Simulation summary

Compound; Symmetry; experiment; Theory; Orientation-averaged shear modulus G [GPa]; Young's modulus of a randomly oriented polycrystal [GPa]; Polycrystalline Poisson's ratio ν; Elastic tensor component C11 [GPa]; Elastic tensor component C12 [GPa]; Elastic tensor component C13 [GPa]
C15 ZrCr2; Fd-3m; -; DFT-PBEsol; 56.5; 154; 0.367; 265; 159; 159
YCrO4; I41/amd; -; B3LYP; 50.4; 134; 0.326; 209; 56.9; 85.9
cubic EuB6; #221; C11 415 GPa (single crystal, 200 K, ultrasonic), C12 42 GPa (single crystal, 200 K, ultrasonic); vdW-DF2; 107; 259; 0.207; 410; 15.6; 15.6
monoclinic LaPO4; #14; shear modulus 58 GPa (polycrystal), Young's modulus 133 GPa (monazite), Poisson's ratio 0.28 (monazite); RPBE; 39.3; 102; 0.302; 202; 67.5; 66.4
zinc-blende ZnS; #216; shear modulus 31.5 GPa (sphalerite, 298 K), Young's modulus 75 GPa (zincblende), Poisson's ratio 0.32 (polycrystal, 293 K, multispectral grade), C11 104.6 GPa (single crystal, 300 K), C12 65.4 GPa (cubic, single crystal, 93 K); revPBE+D3; 31.9; 84.2; 0.320; 103; 65.7; 65.7
half-Heusler TiNiSn; F-43m; shear modulus 67.5 GPa (half-Heusler, isotropic polycrystal, printed as c44, RUS), Young's modulus 171.6 GPa (half-Heusler, polycrystal, hot-pressed, RUS), Poisson's ratio 0.271 (half-Heusler, polycrystal, hot-pressed); r2SCAN+rVV10; 78.3; 198; 0.266; 254; 84.8; 84.8
gahnite (Al2ZnO4); -; shear modulus 95.1 GPa (gahnite, Voigt-Reuss-Hill average, Brillouin scattering), Young's modulus 242 GPa (spinel, ceramic, fully dense), C11 295 GPa (spinel, single crystal, 298 K, Brillouin scattering), C12 163 GPa (spinel, single crystal, 298 K, Brillouin scattering); HSEsol; 113; 291; 0.282; 318; 174; 174
cubic SnBaO3; #221; shear modulus 99.9 GPa (cubic, ceramic), Young's modulus 244 GPa (powder, ultrasonic pulse-echo), Poisson's ratio 0.22 (cubic, ceramic); DFT (LDA); 104; 257; 0.242; 312; 93.4; 93.4
wolframite InTaO4; P2/c; -; r2SCAN+rVV10; 76.7; 203; 0.325; 278; 163; 161
CrOCl; Pmmn; -; vdW-DF-cx; 25.8; 62.2; 0.208; 139; 23.2; 8.4
rock-salt HfC; #225; shear modulus 179 GPa (ceramic, 298 K, self-bonded sintered compact), Young's modulus 424.4 GPa (NaCl type, 298 K, sample density 11.94 g/cm3, not fully dense), Poisson's ratio 0.17 (298 K, approximate value), C11 500 GPa, C12 114 GPa (B1 NaCl, 298 K); vdW-DF3-opt2; 188; 451; 0.199; 539; 105; 105
hexagonal close-packed Os; -; shear modulus 275.2 GPa (single crystal, Hill average of measured single-crystal constants), Young's modulus 620 GPa (hexagonal, 298 K), Poisson's ratio 0.25 (hcp, 298 K, annealed), C11 749.5 GPa (single crystal, 300 K), C12 229.9 GPa (single crystal, 300 K), C13 217.8 GPa (single crystal, 300 K); vdW-DF3-opt2; 269; 664; 0.234; 759; 232; 228
alpha-Al2O3; -; shear modulus 152 GPa (corundum, ceramic, 99.5% purity), Young's modulus 380 GPa (corundum, synthetic), Poisson's ratio 0.23 (ceramic, sintered), C11 497 GPa (sapphire, single crystal), C12 163 GPa (sapphire, single crystal), C13 115 GPa (sapphire (corundum), 298 K); DFT (LDA); 163; 404; 0.239; 494; 165; 127
PbFCl-type BaClF; -; C11 71.9 GPa (sound velocities), C12 28.2 GPa (sound velocities), C13 31.9 GPa (sound velocities); optB88-vdW; 20.9; 54.8; 0.309; 77.1; 28.0; 38.0
δ-NbN; -; shear modulus 165 GPa (Voigt average of elastic constants measured by neutron scattering), Young's modulus 360 GPa (cubic, 298 K), Poisson's ratio 0.26 (sound velocity), C11 608 GPa (295 K, neutron scattering), C12 134 GPa (295 K, neutron scattering); optB88-vdW; 126; 333; 0.321; 674; 128; 128
cubic perovskite ZnKF3; -; shear modulus 39.2 GPa (Voigt average of measured elastic constants), Poisson's ratio 0.289 (perovskite, 295 K, Hill average of measured single-crystal constants, ultrasonic pulse), C11 134.5 GPa, C12 52.7 GPa; r2SCAN+D4; 40.5; 105; 0.296; 148; 55.2; 55.2
cubic perovskite ZrBaO3; -; shear modulus 97.2 GPa (polycrystal, 96% dense, 298 K), Young's modulus 243 GPa, Poisson's ratio 0.31; vdW-DF-cx; 99.1; 247; 0.246; 323; 81.3; 81.3
orthorhombic perovskite MgNaF3; -; shear modulus 46.7 GPa (single crystal, Brillouin spectroscopy); r2SCANh; 47.8; 119; 0.248; 152; 44.4; 55.9
hcp Tm; #194; shear modulus 30.4 GPa (hcp, 300 K), Young's modulus 74 GPa (hexagonal), Poisson's ratio 0.213 (polycrystal, 295 K), C11 92.5 GPa (ultrasonic velocities at room temperature), C12 33.5 GPa (ultrasonic velocities at room temperature); OFR2; 32.9; 80.4; 0.221; 94.2; 29.8; 22.2
Al2MgO4 spinel; -; shear modulus 106 GPa (294 K, impulse excitation of vibration), Young's modulus 238 GPa (ceramic), Poisson's ratio 0.27 (294 K, impulse excitation of vibration), C11 282.9 GPa (spinel, single crystal, MHz ultrasonics), C12 155.4 GPa (spinel, 293 K); optB88-vdW; 101; 256; 0.272; 265; 149; 149
cubic Laves phase Cr2Nb; -; shear modulus 79.6 GPa (experiment quoted from Chu et al. 1995), Young's modulus 214.1 GPa (experiment quoted from Chu et al. 1995), Poisson's ratio 0.34 (experiment quoted from Chu et al. 1995); revTPSS; 67.1; 185; 0.376; 324; 211; 211
tetragonal CuBiOSe; #129; Young's modulus 76.5 GPa (tetragonal, ZrSiCuAs type), Poisson's ratio 0.25; r2SCAN0; 38.7; 102; 0.317; 168; 70.8; 63.5
tetragonal ZrGeO4; #88; -; BEEF-vdW; 84.6; 222; 0.312; 374; 158; 120
α-MoSi2; -; shear modulus 164.8 GPa (tetragonal, about 95% dense, 5.991 g/cc), Young's modulus 407 GPa (ceramic, sintered), Poisson's ratio 0.165 (tetragonal, about 95% dense, 5.991 g/cc), C11 417 GPa, C12 104.2 GPa, C13 83.8 GPa; BLYP; 152; 352; 0.156; 343; 80.2; 70.2